Calculated properties

| crystal | symmetry | case | experiment | method | remark | result |
|---|---|---|---|---|---|---|
| KCuO2 | Cmcm | - | - | r²SCAN | - | ΔE for O2 release 2.72 eV per molecule; first-stage gravimetric O2 release capacity 4.8 % |
| Li3Sc3Te2O12 | R3 | - | - | r2SCAN+rVV10 | - | formation energy per atom -2.5 eV/atom |
| GaLaSb2 | No. 20 | - | - | r²SCAN | - | net magnetization 0.0 Bohr magnetons per atom |
| Tc2CoNiO6 | No. 148 | - | - | r2SCAN+rVV10 | - | largest local moment 2.38 μB; magnetisation μ0M 0.11 T; energy gain of the FM state over the most stable alternative spin configuration -215.3 meV per magnetic atom |
| KPO3 | No. 57 | - | KPO3 (Pnma): volume 17.11 Å³/atom (diffraction) | r²SCAN | - | average volume per atom 14 A^3/atom |
| hexagonal InSc3 | No. 194 | - | - | GGA-PBE | - | B0 63 GPa |
| ZrMgSr2O5 | No. 46 | - | - | r²SCAN | - | mass per unit volume 4.64 g cm⁻³; E_compound − E_competing phases 64 meV per atom; E_coh 6.05 eV/atom |
| AgF4 | No. 14 | - | - | GGA-PBE | - | average volume per atom 17 A^3/atom |
| BiPb3Cs3 | No. 2 | - | - | r²SCAN | - | formation energy per atom -0.4 eV/atom |
| hexagonal Laves phase Be2V | - | - | - | r²SCAN | - | net magnetization 0.0 Bohr magnetons per atom |
| BaCdS2O8 | No. 166 | - | - | HSE06 | - | net magnetization 0.0 Bohr magnetons per atom |
| BiPt6Pm | No. 225 | - | - | r²SCAN | 4f moments left out | net magnetization 0.0 Bohr magnetons per atom |
| Ba2YGaTe5 | Cmc21 | - | - | GGA-PBE | - | net magnetization 0.0 Bohr magnetons per atom |
| LiCdAlP2 | P-4m2 | - | - | r2SCAN+rVV10 | - | calculated band gap Eg 1.4 eV |
| RbI | No. 87 | - | - | rev-vdW-DF2 | - | net magnetization 0.0 Bohr magnetons per atom |
| Mn3Fe2O6 | C2/m | transition: Néel | - | r2SCAN+U+rVV10 fit to orders | - | Curie-Weiss temperature from energy mapping -817 K; magnon bandwidth W from a fit to the energies of magnetic configurations 73 meV; spin-wave velocity vsw from exchange constants fitted to different magnetic orders 24.8 km/s |